Calculated properties

[DFT (r2SCAN)] AgGaHg2Te4 (I-42m, tetragonal), (001)-plane biaxial strain: -2.4%: lowest zone-centre optic mode frequency (negative when imaginary) = 20.20 1/cm
[DFT (PBEsol)] GaAl2N3 (I-4m2), -1.5% uniaxial strain along [001]: lowest zone-centre optic mode frequency (negative when imaginary) = 212.7 1/cm, direction-averaged optical dielectric constant = 4.987, static refractive index n(0) averaged over directions = 2.233, Δn (n_e − n_o) = -0.002 [expt.: GaAl2N3 (alloy, P63mc): refractive index 2.176 (film, in the basal plane, prism coupling at 632.8 nm)]
[MACE-MPA-0 (machine-learned potential)] VGa2F4 (I4/mmm): lowest zone-centre optic mode frequency (negative when imaginary) = 30.20 1/cm
[DFT (r2SCAN)] Br5ClCs2Li4 (I-42m, tetragonal), pressurized to 0.5 GPa: lowest zone-centre optic mode frequency (negative when imaginary) = 50.33 1/cm
[DFT (PBEsol)] β-NaFeO2-type MgN2Si, (100)-plane biaxial strain: +0.75%: lowest zone-centre optic mode frequency (negative when imaginary) = 211.8 1/cm, direction-averaged optical dielectric constant = 4.439, static refractive index n(0) averaged over directions = 2.107
[PET-OMat-S (machine-learned potential)] Ti4TaCo3 (P4/mmm): lowest zone-centre optic mode frequency (negative when imaginary) = 66.25 1/cm
[DFT (r2SCAN)] NTi2Zn (P6_3/mmc, hexagonal), under uniaxial strain of +2.4% in the [1-100] direction: lowest zone-centre optic mode frequency (negative when imaginary) = 83.25 1/cm
[hybrid DFT (HSE06)] Ba3SrZn2Bi2Sb2 (Pm): lowest zone-centre optic mode frequency (negative when imaginary) = 33.32 1/cm
[r2SCAN+D3(BJ)-ATM] SrCu2SiS4 (I-42m), +3.6% biaxial strain in the (001) plane: lowest zone-centre optic mode frequency (negative when imaginary) = 31.36 1/cm, direction-averaged optical dielectric constant = 6.437, static refractive index n(0) averaged over directions = 2.537
[DFT (LDA)] CaInMgZn2 (I-4m2, tetragonal) (remark: doubtful: it relaxed to a cell whose proportions differ from the given one's by over 8%): lowest zone-centre optic mode frequency (negative when imaginary) = 97.84 1/cm
[DFT (r2SCAN)] Ba2Sn (I4/mmm) (remark: doubtful: it relaxed to a cell whose proportions differ from the given one's by over 8%): lowest zone-centre optic mode frequency (negative when imaginary) = 55.59 1/cm
[PET-OMAD-S (machine-learned potential)] BMgN2Na (I-4m2, tetragonal): lowest zone-centre optic mode frequency (negative when imaginary) = 164.6 1/cm, lattice thermal conductivity at 300 K, averaged over x, y and z = 7.389 W/mK, phonon thermal conductivity κ_ph in the plane normal to c at 300 K = 8.910 W/mK, c-axis component of the lattice thermal conductivity tensor at 300 K = 4.346 W/mK, Tr(κ_L)/3 at 300 K with zero isotopic mass variance = 7.432 W/mK